DFT (r2SCAN) predicts that GaAl2N3 (space group Cm) has a calculated widest gap near the Fermi level of 3.673 eV and a calculated gap between filled and empty levels of 3.673 eV. In the lab, GaAl2N3 (alloy, P63mc) shows a band gap of 4.87 eV (film, optical transmittance and reflectance).
DFT (PBEsol) predicts that the neutral Zn vacancy (site 2 of 2) in Zn₂MgO₃ (space group #156) (biaxially strained by +0.75% in the (0001) plane ({111} in cubic notation), cell of 24 atoms) has a calculated widest gap near the Fermi level of 1.334 eV and a calculated gap between filled and empty levels of 0.000 eV. Experimentally, Zn2MgO3 (alloy, P63mc) has a band gap of 3.99 eV (film, optical transmission).
DFT (PBEsol) gives PdNiCo₁₀Fe₂Mn₂ (space group #139) a volume of 11 Å³/atom.
PBEsol+D3 predicts that the (0001) surface plane of akimotoite (MgSiO₃) (4.6 Å thick film) (remark: doubtful: it includes the strain energy of another functional's geometry) has a surface energy of 1.7 J/m2.
DFT (PBE) predicts that ZnTi₂Si(110) surface (space group #47) (4.5 Å thick film) (remark: doubtful: it includes the strain energy of another functional's geometry) has a surface energy of 1.5 J/m2.
WC gives Sc3GaO6 (space group R3) (remark: doubtful: it includes the strain energy of another functional's geometry) an energy of mixing from Sc2O3 and Ga2O3 in the R-3c structure of 21.87 meV/atom.
DFT (LDA) predicts that a neutral Ge vacancy (site 1 of 2) in Si2CGe (space group R3m) (32-atom cell) has a density of states within about 0.4 eV of the Fermi level of 0.199 states/eV per atom.
DFT (PBE) gives a neutral Mo vacancy in a sheet of MoSe2 (under -1% of biaxial strain in its plane, 36-atom cell) a height between the outermost atoms of 3.367 Å, a mean outward shift of the defect site's first shell of neighbours of -0.039 Å and a largest shift of a host atom of 0.039 Å.
DFT (PBE) gives Ru₂LaP₂ (space group #139) a volume of 18 Å³/atom.
DFT (PBE) gives Sb replacing Ti in rhombohedral TiBaO₃ (space group #160) (1/7 substitution) (remark: doubtful: it includes the strain energy of another functional's geometry) a substitution energy of 6.0 eV.
MACE-MPA-0 (machine-learned potential) gives MoNb₃N₄ (space group #25) a bulk modulus of 401 GPa.
GFN1-xTB (tight binding) gives GeSi₇ (space group #146) a density of states within about 0.4 eV of the Fermi level of 0.212 states/eV per atom.